{"compound": "LaAgPbSb", "space_group": "P4/nmm", "system": "ε_biax = +1.5% in the (110) plane", "method": "PBE", "ε⊥ (normal to the (110) plane) [%]": -1.150}
{"compound": "NaTiNBr", "space_group": "R3m", "method": "PET-OMat-S (machine-learned potential)", "lowest optical phonon frequency at Γ (imaginary shown as negative) [1/cm]": 82.11}
{"compound": "VMoGe₄", "space_group": "Pmc2₁", "method": "PBEsol", "mean atomic volume [Å^3/atom]": 15.2}
{"compound": "NbMo3S7Se", "space_group": "Pm", "system": "-1.5% biaxial strain in the (001) plane", "method": "r²SCAN+D3(BJ)", "mean atomic volume [Å^3/atom]": 18.0}
{"compound": "GeSi₂N₄", "space_group": "Imma", "system": "ε_biax = -1.6% in the (001) plane", "method": "HSE06@PBE", "theoretical bandgap energy [eV]": 3.23}
{"compound": "ordered Hf₀.₇₅Zr₀.₂₅O₂", "space_group": "P4̄2m", "system": "ε_biax = -2.4% in the (001) plane", "method": "HSE06@PBE", "theoretical bandgap energy [eV]": 6.37}
{"compound": "cubic PbHfO3", "space_group": "Pm-3m", "method": "PBE", "remark": "without LO-TO splitting", "top zone-centre optical mode [1/cm]": 546}
{"compound": "hcp silver", "method": "CHGNet 0.3.0 (machine-learned potential)", "remark": "without LO-TO splitting", "top zone-centre optical mode [1/cm]": 122}
{"compound": "Cu6InAuS4", "space_group": "R-3", "system": "-1.5% biaxial strain in the (10-10) plane", "method": "PBEsol", "cell length c [Å]": 20.02}
{"compound": "CdZn₂In₂O₆", "space_group": "R3m", "system": "ε_biax = +0.8% in the (112̄0) plane", "method": "PBEsol", "conduction-band effective mass [m_0]": 0.11}
{"compound": "NaLaHf₂O₆", "space_group": "I4̄2m", "system": "ε_[001] = -1%, uniaxial", "method": "SevenNet-l3i5 (machine-learned potential)", "strain energy [meV/atom]": 1.297, "σ (uniaxial, tension positive) [GPa]": -3.126}
{"compound": "VSnS₄", "system": "two-dimensional structure, under an in-plane biaxial strain of -1%", "method": "PBEsol", "average distance from each atom to its closest neighbor [Å]": 2.389, "thickness between the outermost atoms [Å]": 2.898, "min. V–1NN distance [Å]": 2.349, "largest V–ligand distance in the first coordination shell [Å]": 2.374}
{"compound": "In2Ga2SbAs3", "space_group": "Pm", "method": "PBEsol", "mean atomic volume [Å^3/atom]": 26.8}
{"compound": "LaLuO3", "space_group": "P3m1", "system": "+1.6% biaxial strain in the (0001) plane", "method": "PBEsol", "a [Å]": 3.789, "cell length c [Å]": 5.747, "density [g/cm³]": 8.411, "average distance from each atom to its closest neighbor [Å]": 2.260, "min. O–1NN distance [Å]": 2.098, "largest O–ligand distance in the first coordination shell [Å]": 3.061}
{"compound": "alpha2-Ti₃Ga", "method": "PBEsol", "mean atomic volume [Å^3/atom]": 15.8, "experiment": "volume 16.54 Å³/atom (diffraction)"}
{"compound": "ordered CdGe₀.₅Si₀.₅O₃", "space_group": "R3", "method": "HSE06", "theoretical bandgap energy [eV]": 3.81}
{"compound": "WC-type niobium nitride", "space_group": "P6̄m2", "system": "ε_biax = -1.5% in the (0001) plane", "method": "PBE", "density of states within about 0.2 eV of the Fermi energy [states/eV per atom]": 0.104, "strain energy [meV/atom]": 11.93, "avg. in-plane stress (+ = tension) [GPa]": -11.52}
{"compound": "GeO2", "space_group": "I41/amd", "method": "PBE", "mean atomic volume [Å^3/atom]": 10.9, "experiment": "GeO2 (P42/mnm): volume 9.22 Å³/atom (diffraction)"}
{"compound": "hafnium disilicide", "space_group": "Immm", "method": "WC", "remark": "doubtful: it includes the strain energy of another functional's geometry", "energy relative to the Fddd phase [meV/atom]": 181.1}
{"compound": "famatinite (Cu₃SbS₄)", "system": "ε_biax = +1.5% in the (100) plane", "method": "LDA", "mean atomic volume [Å^3/atom]": 18.8, "experiment": "unstrained Cu3SbS4 (I-42m): volume 19.49 Å³/atom (diffraction)"}
{"compound": "Y₃GaC", "space_group": "Pm3̄m", "method": "PW91", "remark": "doubtful: it includes the strain energy of another functional's geometry", "formation energy [eV per atom]": -0.55}
{"compound": "SnSiGe2", "space_group": "P-4m2", "method": "PET-MAD-S 1.6 (machine-learned potential)", "remark": "without LO-TO splitting", "top zone-centre optical mode [1/cm]": 367}
{"compound": "LaMnAg₂", "space_group": "P4/mmm", "method": "LDA", "remark": "doubtful: it includes the strain energy of another functional's geometry", "formation energy [eV per atom]": 0.20}
{"compound": "stishovite (silica)", "method": "B3LYP", "theoretical bandgap energy [eV]": 7.46, "experiment": "optical gap 8.75 eV (single crystal, 290 K, optical absorption threshold)"}